Computed values

Formula & Symmetry & Theory & Heat of formation [eV atom⁻¹] & experimental value \\
\hline
Mo$_3$As & I$\bar{4}$2m & DFT (r2SCAN) & -0.04 & - \\
InCuPtNi & Pmmm & DFT (r2SCAN) & -0.26 & - \\
Al$_2$HgLi$_2$S$_5$ & Cm & DFT (r2SCAN) & -1.19 & - \\
Ba2NiGe2 & P-1 & DFT (r2SCAN) & -0.55 & - \\
Co$_5$As & P4/mmm & DFT (r2SCAN) & 0.08 & - \\
U$_4$MnN$_8$ & I4/mmm & DFT (r2SCAN) & -1.47 & - \\
lanthanum antimonide & P6$_3$/mmc & r2SCAN+rVV10 & -1.22 & LaSb (Fm-3m): formation enthalpy -261.1 kJ/mol (300 K, direct-reaction isoperibol calorimetry) \\
In2Zr6P3S6 & P63/m & DFT (r2SCAN) & -1.49 & - \\
Mg2HfO4 & I4/mmm & hybrid DFT (HSE06) & -3.02 & - \\
MgBeCl4 & Cmcm & r2SCAN+rVV10 & -1.92 & - \\
K3Cu2Au11 & Immm & DFT (r2SCAN) & -0.23 & - \\
niobium monoxide & Pm$\bar{3}$m & DFT (r2SCAN) & -2.23 & formation enthalpy -98 kcal/mol (298 K) \\
PtRe$_2$C & R$\bar{3}$m & DFT (r2SCAN) & -0.05 & - \\
Rh$_2$Y$_2$NaO$_7$ & Cmc2$_1$ & r2SCAN+rVV10 & -2.27 & - \\
Cd7InP16 & P1 & r2SCANh & -0.18 & - \\
Nb$_2$CeC$_3$ & P$\bar{3}$m1 & DFT (PBEsol) & -0.48 & - \\
copper aluminum ditelluride & Pca2$_1$ & r2SCAN+rVV10 & -0.32 & - \\
CaTa2O6 & Pnma & DFT (r2SCAN) & -3.30 & - \\
lanthanum stannate pyrochlore & - & DFT (r2SCAN) & -2.82 & formation enthalpy -3091 kJ/mol (drop solution calorimetry with the oxides' enthalpies) \\
Al$_2$Ni$_2$KSbSi$_2$O$_{12}$ & C2 & r2SCAN+U & -2.53 & - \\
Y2NF & R-3m & DFT (r2SCAN) & -2.20 & - \\
Cr2HfO8 & P-1 & r2SCAN+rVV10 & -2.30 & - \\
silicon disulfide & P2$_1$/c & r2SCAN+rVV10 & -0.75 & SiS2 (Ibam): formation enthalpy -250.6 kJ/mol (298 K) \\
Hg$_3$Mg$_3$Li$_2$SiS$_9$ & Cm & DFT (r2SCAN) & -1.00 & - \\